{"formula": "Sr2ScS3F", "sg": "I4mm", "case": "under 1.5 GPa", "xc": "PBE", "lattice parameter a [Å]": 4.955, "lattice constant c [Å]": 13.69, "ρ [g/cm^3]": 3.314, "nearest-neighbor distance averaged over all atoms [Å]": 2.434, "min. F–1NN distance [Å]": 2.199, "distance from fluorine to the furthest atom in its first coordination sphere [Å]": 2.421}
{"formula": "BiSbTe3", "sg": "P21/m", "xc": "PBE+D3(BJ)", "lattice parameter a [Å]": 7.501, "b lattice parameter [Å]": 4.327, "lattice constant c [Å]": 10.37, "ρ [g/cm^3]": 7.253, "nearest-neighbor distance averaged over all atoms [Å]": 3.033, "angle β between the conventional lattice vectors a and c [degrees]": 103.9}
{"formula": "Sr2LaTaN4", "sg": "C2/m", "xc": "PBE", "lattice parameter a [Å]": 12.07, "b lattice parameter [Å]": 3.449, "lattice constant c [Å]": 6.232, "ρ [g/cm^3]": 7.173, "nearest-neighbor distance averaged over all atoms [Å]": 2.304, "angle β between the conventional lattice vectors a and c [degrees]": 100.5}
{"formula": "Ga2AlP2N", "sg": "P3m1", "case": "-1% biaxial strain in the (11-20) plane", "xc": "PBEsol", "lattice parameter a [Å]": 3.623, "lattice constant c [Å]": 8.817, "ρ [g/cm^3]": 3.981, "nearest-neighbor distance averaged over all atoms [Å]": 2.120, "min. N–1NN distance [Å]": 1.876, "distance from nitrogen to the furthest atom in its first coordination sphere [Å]": 1.876}
{"formula": "MgIn2S4", "sg": "Fd-3m", "xc": "PBEsol", "lattice parameter a [Å]": 10.75, "ρ [g/cm^3]": 4.084, "nearest-neighbor distance averaged over all atoms [Å]": 2.507, "experiment": "a = 10.708 Å (spinel, inverse spinel), density = 4.132 g/cm³ (spinel, X-ray density)"}
{"formula": "TiPtSi", "sg": "Pnma", "case": "+1% (010) biaxial strain", "xc": "PBEsol", "lattice parameter a [Å]": 6.365, "b lattice parameter [Å]": 3.743, "lattice constant c [Å]": 7.399, "ρ [g/cm^3]": 10.21, "nearest-neighbor distance averaged over all atoms [Å]": 2.474, "min. Si–1NN distance [Å]": 2.395, "experiment": "TiPtSi (Pnma): a = 6.335, b = 3.801, c = 7.336 Å (powder XRD, on the paper's own axes)"}
{"formula": "ordered Hf0.75Zr0.25O2", "sg": "P-42m", "case": "+2% (001) biaxial strain", "xc": "PBEsol", "lattice parameter a [Å]": 5.137, "lattice constant c [Å]": 5.103, "ρ [g/cm^3]": 9.308, "nearest-neighbor distance averaged over all atoms [Å]": 2.074, "distance from hafnium to the furthest atom in its first coordination sphere [Å]": 2.079, "(001) out-of-plane strain [%]": -0.765}
{"formula": "Ti2CO2", "sg": "I-4m2", "case": "at 3 GPa", "xc": "PBEsol", "lattice parameter a [Å]": 3.255, "lattice constant c [Å]": 11.22, "ρ [g/cm^3]": 3.905, "nearest-neighbor distance averaged over all atoms [Å]": 1.868}
{"formula": "AgCuO4", "sg": "Amm2", "case": "under 5 GPa", "xc": "PBEsol", "lattice parameter a [Å]": 4.162, "b lattice parameter [Å]": 2.949, "lattice constant c [Å]": 9.614, "ρ [g/cm^3]": 6.626, "nearest-neighbor distance averaged over all atoms [Å]": 1.965, "min. Ag–1NN distance [Å]": 2.015}
{"formula": "Co3PdSi4", "sg": "R3", "case": "ε_[0001] = +1%, uniaxial", "xc": "PBE", "lattice parameter a [Å]": 6.369, "lattice constant c [Å]": 8.037, "ρ [g/cm^3]": 6.979, "nearest-neighbor distance averaged over all atoms [Å]": 2.349, "min. Co–1NN distance [Å]": 2.335, "distance from cobalt to the furthest atom in its first coordination sphere [Å]": 2.844}
{"formula": "Cd3SbAs", "sg": "Cmme", "case": "at 1.5 GPa", "xc": "PBEsol", "lattice parameter a [Å]": 8.162, "b lattice parameter [Å]": 9.924, "lattice constant c [Å]": 6.511, "ρ [g/cm^3]": 6.724, "nearest-neighbor distance averaged over all atoms [Å]": 2.733, "min. Cd–1NN distance [Å]": 2.690}
{"formula": "SiC7", "sg": "P-6m2", "xc": "PBE+D3(BJ)", "lattice parameter a [Å]": 2.659, "lattice constant c [Å]": 13.44, "ρ [g/cm^3]": 2.263, "nearest-neighbor distance averaged over all atoms [Å]": 1.535}